DFT results

HISS gives MgTeO4 (space group No. 82) a bulk modulus of 10 GPa.

r2SCAN+rVV10 predicts that P4SeS (space group P-1) has a V/N of 23 Å³ per atom.

HSE predicts that NbPd (space group No. 51) (on the lattice of VPd) has a density of electronic states g(E) within roughly 0.2 eV on either side of the Fermi level of 0.542 states/eV per atom and a mean Fermi speed of 5.668 10⁵ m/s.

PET-OMat-S (machine-learned potential) gives GdTeSe2O (space group No. 129) (+3.6% shear strain between [100] and [001]) a strain energy of 1.543 meV atom⁻¹ and a shear stress σs of 0.594 GPa.

GGA-PBEsol gives Al4SnO8 (space group C2/m) a V/N of 11 Å³ per atom.

r²SCAN predicts that Ge2HfO4 (space group No. 135) has a calculated Eg^dir of 2.219 eV.

LAK predicts that BaLa2O2 (space group No. 139) has a calculated band-gap energy of 0.0 eV.

PET-OMAD-S (machine-learned potential) predicts that Ga3PAsSb (space group No. 44) has a θD^el of 301.8 K.

r2SCAN+D4 predicts that Zn2Ga2O5 (space group R3m) (-3% biaxial strain in the (10-10) plane) has a strain energy of 14.35 meV atom⁻¹ and an average in-plane normal stress (+ tensile, − compressive) of -7.067 GPa.

PET-OMat-S (machine-learned potential) predicts that SnGe2N4 (space group No. 74) (+1.5% biaxial strain in the (010) plane) has a V/N of 12 Å³ per atom.

GGA-PBEsol predicts that Ta4NbW (space group No. 12) (remark: without LO-TO splitting) has an ω_max(Γ) of 210 cm⁻¹.

MACE-MPA-0 (machine-learned potential) predicts that Pb2Ge3C (space group No. 8) (at 2 GPa) has a lowest zone-center optical phonon frequency (negative if imaginary) of 41.72 cm⁻¹.

HSE predicts that Hf2Cr3Mn (space group No. 166) (remark: without LO-TO splitting) has an ω_max(Γ) of 352 cm⁻¹.

HISS predicts that Zn3WN4 (space group I-42m) has a lowest zone-center optical phonon frequency (negative if imaginary) of 157.8 cm⁻¹.

r²SCAN predicts that WTaAl10 (space group No. 149) has a calculated density of 5.665 g/cm³, an average nearest-neighbor distance of 2.752 angstrom, a lattice constant a of 4.910 angstrom, a length of lattice vector c of 8.908 angstrom and a ⟨dNN⟩ (Ta site, 12-fold coordination) of 2.809 angstrom.

GGA-PBEsol gives Ti2TaVGe2 (space group No. 115) (on the lattice of Ti2ZrVGe2) (remark: without LO-TO splitting) an ω_max(Γ) of 300 cm⁻¹.

GGA-PBEsol gives CaO (-0.8% biaxial strain in the (111) plane) an εs of 15. Measurements on unstrained CaO (Fm-3m) find a static permittivity of 11.1 (infrared dielectric response).

GGA-PBEsol gives ordered Ta0.75Nb0.25CoGe (space group No. 215) (+0.5% uniaxial strain along [110]) a calculated Eg^dir of 1.500 eV.

HSE gives TiWCoCu (space group No. 47) (+2% uniaxial strain along [001]) (remark: without LO-TO splitting) an ω_max(Γ) of 342 cm⁻¹.

MACE-MPA-0 (machine-learned potential) predicts that In4BiSb3 (space group No. 107) (at 0.5 GPa) (remark: without LO-TO splitting) has an ω_max(Γ) of 140 cm⁻¹.

WC gives K2SiCl6 (space group Fm-3m) a V/N of 25 Å³ per atom.

HSE06+D3(BJ) predicts that HfSnS2Te2 (space group No. 156) (+3% uniaxial strain along [11-20]) has a density of electronic states g(E) within roughly 0.2 eV on either side of the Fermi level of 0.096 states/eV per atom, a strain energy of 4.900 meV atom⁻¹ and a uniaxial stress (+ tensile, − compressive) of 2.346 GPa.

AM05 predicts that Au2CrO2 (space group No. 164) (+0.5% biaxial strain in the (0001) plane) (remark: doubtful) has a density of electronic states g(E) within roughly 0.2 eV on either side of the Fermi level of 0.488 states/eV per atom.

HSE gives ordered LiVSe2.5S0.5 (space group No. 1) a V/N of 26 Å³ per atom.

WC gives CsPb2F5 (space group No. 139) (+1.6% uniaxial strain along [100], other dimensions held) a strain energy of 1.391 meV atom⁻¹ and a uniaxial stress (+ tensile, − compressive) of 1.469 GPa.

GGA-PBEsol gives In3Ga3Sb2P4 (space group No. 8) (remark: doubtful: the gap is so narrow that the bands may be crossed or inverted) a calculated band-gap energy of 0.0 eV.

r²SCAN gives Mg2AgGaSe4 (space group No. 121) a V/N of 26 Å³ per atom.

DFT-LDA gives Ca2CdCuGa6 (space group No. 21) a calculated band-gap energy of 0.0 eV.

r²SCAN gives monoclinic HfO2 (space group P21/c) a lattice constant a of 5.093 angstrom, a b-axis length of 5.159 angstrom, a length of lattice vector c of 5.269 angstrom, a calculated density of 10.24 g/cm³, an average nearest-neighbor distance of 2.066 angstrom and a conventional-cell β of 99.48 degrees. In the lab, it shows a = 5.116, b = 5.172, c = 5.295 Å (on the paper's own axes) and a density of 10.108 g/cm³ (monoclinic, baddeleyite type, 298 K, X-ray density).

HSE gives ordered Ga0.25Al0.75Sb0.25As0.75 (space group No. 156) an E_form of -0.5 eV/atom.

GGA-PBEsol gives MnNi2Al (space group Fm-3m) a lowest zone-center optical phonon frequency (negative if imaginary) of 176.1 cm⁻¹.

DFT-LDA predicts that TaRu3Co2 (space group P-6m2) has a magnetization M of 0.4 Bohr magnetons per atom.